First-principles data

Crystal, Method, N(E) within ~0.2 eV of E_F [states/eV per atom], Average band velocity magnitude at E_F [10⁵ m/s], Spin polarization around the Fermi energy [%], Maximum local spin moment [μB], measured
L12-ordered Fe3Pt, DFT-PBE, 1.036, 2.954, -72.47, 2.739, ordered moment 2.7 μB (for Fe)